At the PBEsol level, the (100) surface of LaNiBP (P4/nmm) (8.1 Å film) shows a work function Φ of 3.59 eV.
According to PBE+D3(BJ), a 2D sheet of trigonal HfSTe (P3m1) (2-layer) (remark: doubtful) has a work function Φ of 4.80 eV.
At the PBE+D3(BJ) level, a (100)-oriented film of indium antimonide (roughly 14 Å in thickness, outermost Sb sites occupied by Bi) shows a work function Φ of 4.25 eV.
At the PBE level, the (11-20) face of hexagonal HfLiGa (P-6m2) (thickness t = 11.0 Å) shows a work function Φ of 3.94 eV.
At the PBE level, the (001) face of orthorhombic W2MoSi6 (Immm) (thickness t = 19.4 Å) shows a work function Φ of 4.92 eV.
According to PBEsol, the (110) face of tetragonal PtNi3Al4 (P4/mmm) (thickness t = 8.2 Å) has a work function Φ of 4.82 eV.
At the PBEsol level, the (0001) face of trigonal RuCo2 (P-3m1) (thickness t = 6.1 Å) (remark: not the ground state) shows a work function Φ of 5.03 eV.
At the r2SCAN level, a (100)-oriented film of TaW (roughly 8 Å in thickness, outermost Ta sites occupied by Ti) shows a work function Φ of 3.73 eV.
In experiments on MoSi2 (I4/mmm), the work function is 4.73 eV. At the PBE level, the (11-20) face of beta-molybdenum disilicide (P6_222) (thickness t = 8.4 Å) shows a work function Φ of 4.34 eV.
According to PBEsol, the (100) face of tetragonal SrPd2Ge2 (I4/mmm) (thickness t = 8.7 Å) has a work function Φ of 3.87 eV.
According to WC, the (10-10) surface of NiAs-type NiTe (P63/mmc) (13.8 Å film) has a work function Φ of 4.58 eV.
Experimentally, C (monolayer graphene, P63/mmc) has a work function of 4.62 eV (monolayer, photoemission low kinetic energy cutoff). At the rev-vdW-DF2 level, a 2D sheet of orthorhombic carbon (Fmmm) (1-layer) shows a work function Φ of 4.40 eV.
At the PBEsol level, the (10-10) face of hexagonal TaSiC2 (P6_3mc) (thickness t = 13.9 Å) shows a work function Φ of 4.81 eV.
At the BLYP level, the (0001) face of hexagonal Cu3Sn (P6_3/mmc) (thickness t = 8.4 Å) (remark: doubtful: the k-mesh, or the interpolation on it, may be too coarse) shows a work function Φ of 4.19 eV.
At the r2SCAN level, the (100) face of orthorhombic RhIrO4 (Cmmm) (thickness t = 6.4 Å) shows a work function Φ of 6.52 eV.
According to PBE+D3(BJ), a 2D sheet of tetragonal SnCuO2 (P4mm) (2-layer) (remark: doubtful) has a work function Φ of 5.17 eV.
At the PBEsol level, the (11-20) surface of MoRh (P-6m2) (8.2 Å film) shows a work function Φ of 4.49 eV.
According to r2SCAN, a (111) film of CuNi3 (about 8 Å thick, with Pt for the outermost Cu) (remark: doubtful) has a work function Φ of 5.14 eV.
At the LDA level, a (001) film of CoSi (about 9 Å thick) shows a work function Φ of 4.83 eV.
At the PBEsol level, a (0001) film of TaGe2 (about 9 Å thick, with Al for the outermost Ge) shows a work function Φ of 4.24 eV.
At the PBEsol level, the (10-10) face of trigonal Be2GaTi3 (P-3m1) (thickness t = 11.0 Å) shows a work function Φ of 3.61 eV.
At the r2SCAN level, the (010) face of orthorhombic TaNbP2 (Imm2) (thickness t = 10.0 Å) shows a work function Φ of 4.75 eV.
According to PW91, the (001) face of monoclinic PdSeS (P2_1/c) (thickness t = 5.7 Å) has a work function Φ of 4.92 eV.
At the PBEsol level, a (10-10)-oriented film of silver (roughly 10 Å in thickness, outermost Ag sites occupied by Pd) (remark: doubtful) shows a work function Φ of 4.94 eV.